Simulation summary

orthorhombic ordered In0.5Ga0.5N (Pmc2_1) / PET-OMAD-S+D3(BJ) (machine-learned potential) / cell volume per atom: 13.1 Å³/atom
trigonal Mg4As2O9 (P-3c1), P-3c1 order with 67% unlike pairs / PBE / cell volume per atom: 10.2 Å³/atom
ferroelectric LiNbO3 (R3c) / PET-OMat-S (machine-learned potential) / cell volume per atom: 11.1 Å³/atom [expt.: volume 10.62 Å³/atom (293 K, diffraction)]
K2TaNbS6 (P4/m), at 6 GPa / PBE / cell volume per atom: 21.0 Å³/atom
CoNiSi4 (P4/mmm), -3% biaxial strain in the (001) plane / SevenNet-0 (machine-learned potential) / cell volume per atom: 13.0 Å³/atom
Pb2SnTiO6 (P4mm) / PBEsol+U / cell volume per atom: 13.3 Å³/atom
rhombohedral Bi2Te2S (R-3m), +1.2% biaxial strain in the (0001) plane / PBE+D3(BJ) / cell volume per atom: 30.9 Å³/atom [expt.: unstrained Bi2Te2S (R-3m): volume 32.48 Å³/atom (diffraction)]
rhombohedral copper gallium oxide CuGaO2 (R3m) / PBEsol / cell volume per atom: 11.8 Å³/atom [expt.: CuGaO2 (R-3m): volume 11.32 Å³/atom (diffraction)]
orthorhombic PbTiO2S (Pmm2), at 3 GPa / PBE / cell volume per atom: 16.0 Å³/atom
tetragonal Nb2CN (P4/mmm) / PET-OMat-S (machine-learned potential) / cell volume per atom: 11.2 Å³/atom
rhombohedral cobalt nickel silicide CoNi3Si8 (R-3m), +1% biaxial strain in the (0001) plane / PET-MAD-S 1.6 (machine-learned potential) / cell volume per atom: 12.9 Å³/atom
YIn2Cu3O6 (C2/m) / PBEsol / cell volume per atom: 14.1 Å³/atom